First-principles data

AlCu [Pmmn, orthorhombic], on the lattice of PtCu; GGA-PBEsol; resistivity at 300 K: 5.7 μΩ cm [expt.: unstrained AlCu (body-centered orthorhombic): resistivity = 11.4 μΩ cm]
TiNbMoRh [F-43m, cubic]; GGA-PBEsol; calculated band gap: 0.00 eV
antifluorite rubidium selenide [Fm-3m, cubic], -1.2% biaxial strain in the (001) plane; GLLB-SC; mean electron effective mass: 0.40 electron masses
zinc germanium nitride [R-3m, rhombohedral]; GGA-PBEsol; lattice constant a: 2.954 Å; lattice constant c: 15.05 Å; density: 7.268 g/cm³; mean distance to the nearest neighbour: 2.076 Å
ordered Sc0.25Ga0.25Al0.5N [P4mm, tetragonal]; B3LYP; calculated band gap: 2.36 eV
lithium antimonide [Fm-3m, cubic]; GGA-PBE; mean electron effective mass: 0.37 electron masses
Al3BN4 [P63mc, hexagonal]; rev-vdW-DF2; calculated band gap: 3.51 eV
Cu2RhAg [P3m1]; PET-OMat-S (machine-learned potential); volume: 14.0 Å³ per atom
NaTl-type NaIn; LDA; density of states within about 0.2 eV of the Fermi level: 0.215 states/eV per atom; mean Fermi velocity: 7.556 10⁵ m/s
rubidium azide [P4/mmm, tetragonal], at 12 GPa; GGA-PBEsol; volume: 14.3 Å³ per atom
PbHgO2 [R-3m, rhombohedral]; r²SCAN (remark: without LO-TO splitting); highest zone-center phonon frequency: 628 cm⁻¹
rock salt indium nitride [Fm-3m, cubic]; GGA-PBEsol (remark: without LO-TO splitting); highest zone-center phonon frequency: 277 cm⁻¹ [expt.: InN (F-43m): highest zone-centre phonon = 457 cm⁻¹ (film, Raman scattering)]